Crystal & Space group & Case & Theory & Remark & Result & experimental value \\
\hline
RhNiCuAl & Pmmm, orthorhombic & - & optPBE-vdW & - & DOS within ~0.2 eV of E_F 0.448 states/eV per atom; mean Fermi speed 3.287 10⁵ m/s & - \\
MgAgGaTe3 & Cm, monoclinic & - & HSE & - & calculated minimum direct band gap 1.054 eV & - \\
Ba2ZrO2Se2 & I4/mmm, tetragonal & using the Sr2ZrO2Se2 cell parameters & GGA-PBEsol & - & c33 159.2 GPa; c44 26.20 GPa; isotropic Poisson ratio (VRH) 0.293; isotropic aggregate V_P 5.200 km/s; v_t (polycrystal) 2.813 km/s; Debye temperature from elastic wave velocities 344.6 K & - \\
Cu4AlInS6 & Cm, monoclinic & [001] axis strained uniaxially by +1% & r²SCAN & - & DOS within ~0.4 eV of E_F 0.524 states/eV per atom; strain-induced change in total energy 0.488 meV atom⁻¹; uniaxial stress (+ tensile, − compressive) 0.789 GPa & - \\
Ni12SnSi3 & P4/mmm, tetragonal & - & HSE & - & volume per atom 10.9 Å^3/atom & - \\
Cs2FeF6 & P-3m1, trigonal & magnetic moments reversed on every other (0001) plane & DFT-LDA & - & highest spin magnetic moment among all atomic sites 1.804 μB & - \\
beta-acetonitrile (C2H3N) & Cmc21, orthorhombic & at 2 GPa & GLLB-SC & - & harmonic mean of the directional hole effective masses 1.942 m0 & - \\
Ta4Ru2NiAl9 & P4mm, tetragonal & under biaxial strain of -1.5% in the (001) plane & r²SCAN & - & lattice parameter a 3.843 angstrom; lattice constant c 16.22 angstrom; ρ 8.509 g/cc; average nearest-neighbor distance 2.701 angstrom; min. Ta–1NN distance 2.662 angstrom; distance from tantalum to the furthest atom in its first coordination sphere 2.941 angstrom & - \\
Rh3Au5 & I-4m2 & - & WC & doubtful: it includes the strain energy of another functional's geometry & formation energy 0.19 eV/atom & - \\
Ni3Ag2IrCu9 & Cm, monoclinic & - & HISS & - & magnetic moment 0.21 μB/atom & - \\
alpha-quartz SiO2 & P3121 & - & HSE06@PBE & - & calculated minimum direct band gap 8.092 eV & SiO2 (P42/mnm): optical gap = 8.75 eV (single crystal, 290 K, optical absorption threshold) \\
Mg2AgAlS4 & I-4, tetragonal & - & GGA-PBEsol & - & volume per atom 21.6 Å^3/atom & - \\
CsCl-type IrAl & - & - & DFT-LDA & doubtful: the average over energy may be far from the value at the Fermi level itself, and can even change the other way & DOS within ~0.2 eV of E_F 0.337 states/eV per atom & - \\
C4H2N2O4 & P21/c, monoclinic & at 4.5 GPa & SevenNet-0+D3(BJ) (machine-learned potential) & - & volume per atom 8.7 Å^3/atom & C4H2N2O4 (P21/c) at ambient pressure: volume = 10.12 Å³/atom (293 K, diffraction) \\
Al8P3Sb5 & P3m1 & - & r²SCAN & - & electron effective mass m* 0.24 m0 & - \\
Hf3S5Se & R3, rhombohedral & - & GW (G₀W₀@r²SCAN) & - & calculated VBM–CBM gap 2.07 eV & Hf3S5Se (alloy, P-3m1): band gap = 1.73 eV (300 K, optical absorption edge) \\
K4Cu2AsSb & Amm2 & -2% uniaxial strain along [100] & GGA-PBEsol & - & harmonic mean of the directional hole effective masses 1.629 m0 & - \\
PtGe2 & Pnnm, orthorhombic & - & r²SCAN-L & - & volume per atom 18.1 Å^3/atom & volume = 17.39 Å³/atom (diffraction) \\
CoAg6Cu5 & Immm, orthorhombic & - & r²SCAN & - & magnetic moment 0.16 μB/atom & - \\
Sr2SiGeH12 & R-3m, rhombohedral & under biaxial strain of -1.2% in the (0001) plane & SOGGA & - & electron effective mass m* 0.29 m0 & - \\
Fe3Ni7 & C2/m & - & GGA-PBEsol & without LO-TO splitting & highest-frequency Γ mode without LO–TO splitting 286 1/cm & - \\
SrZnOTe & P63mc, hexagonal & - & WC & - & calculated VBM–CBM gap 1.88 eV & - \\
HgAlBr4 & P-1, triclinic & - & rev-vdW-DF2 & - & harmonic mean of the directional hole effective masses 1.116 m0 & - \\
Mo2GaC & P-6m2 & - & LAK & doubtful: the average over energy may be far from the value at the Fermi level itself, and can even change the other way & DOS within ~0.2 eV of E_F 0.550 states/eV per atom & - \\
Fe3Ni2 & P4/mmm, tetragonal & [100] axis strained uniaxially by +1.6% & MGGAC & - & DOS within ~0.2 eV of E_F 0.673 states/eV per atom; spin polarization near the Fermi level -61.28 %; highest spin magnetic moment among all atomic sites 2.983 μB & unstrained Fe0.6Ni0.4 (alloy, Fm-3m): ordered moment = 2.44 μB (polycrystal, for Fe, 298 K, disordered, neutron scattering) \\
Zr2AgGa3 & R-3m, rhombohedral & - & r²SCAN & doubtful & lattice constant c 12.83 angstrom & - \\
YBO3 & R-3c & - & DFT-LDA & - & calculated minimum direct band gap 5.025 eV & - \\
BaAu2GeS2Se2 & P21212 & - & r²SCAN & - & harmonic mean of the directional hole effective masses 0.537 m0 & - \\
Pd2TeSe6 & P-31m, trigonal & - & optB88-vdW & - & arithmetic mean of the Voigt and Reuss shear moduli 22.70 GPa; VRH Young's modulus 60.20 GPa; c11 109.0 GPa; c12 42.04 GPa; c13 46.25 GPa; c33 58.00 GPa & - \\
Y4AgAl3 & Pmm2 & - & BEEF-vdW & - & formation energy -0.37 eV/atom & - \\
C7H7NO2Se4 & P21/c, monoclinic & using the C7H7NO2S4 cell parameters & r²SCAN+D3(BJ) & - & calculated minimum direct band gap 1.511 eV & - \\
Co3Ni & P-6m2 & +0.5% biaxial strain in the (0001) plane & PBEsol+DMFT & - & calculated VBM–CBM gap 0.00 eV & - \\